Simulation summary

Task: estimate the LDA result for a neutral H interstitial in YTi2Ga4 (I4/mmm) (28-atom cell, from the pure elements).
Answer: E_form -0.58 eV

Task: estimate the LDA result for SnO2 (P3221).
Answer: volume per atom 15.4 Å³/atom
As measured, SnO2 (P42/mnm) has a volume of 11.97 Å³/atom (diffraction).

Task: estimate the r²SCAN result for a selenium substitutional on antimony (Se_{Sb}) (site 1 of 3) in Ga2Al4As3Sb3 (Cm) (dopant: Se, 16.7%).
Answer: lattice parameter a 17.98 Å, unit-cell parameter b 4.180 Å, lattice constant c 8.409 Å, ⟨d⟩ from the doped site to its 4 NNs 2.580 Å and lattice volume change on a per-atom basis -1.211 %

Task: estimate the GGA-PBE result for the (100) facet of TiVGe2 (Imm2) (6.4 Å thick film).
Answer: density of states N(E) averaged over approximately EF ± 0.2 eV 0.869 states/eV per atom

Task: estimate the GGA-PBEsol result for the (11-20) facet of InGaPSb (R3m) (4.2 Å thick film).
Answer: electron affinity 3.74 eV

Task: estimate the GGA-PBEsol result for Sc2InGaAl2N6 (C2).
Answer: mean bond length at the In site for 6-fold coordination 2.255 Å and mean bond length at the Ga site for 6-fold coordination 2.162 Å

Q: What does GGA-PBEsol give for the (001) surface of AuAl (Pnma) (6.3 Å film)?
A: The density of states N(E) averaged over approximately EF ± 0.2 eV is 0.345 states/eV per atom.

Task: estimate the r2SCAN+D4 result for the (0001) surface of Lu2S3 (R-3c) (6.0 Å film).
Answer: electron affinity 2.81 eV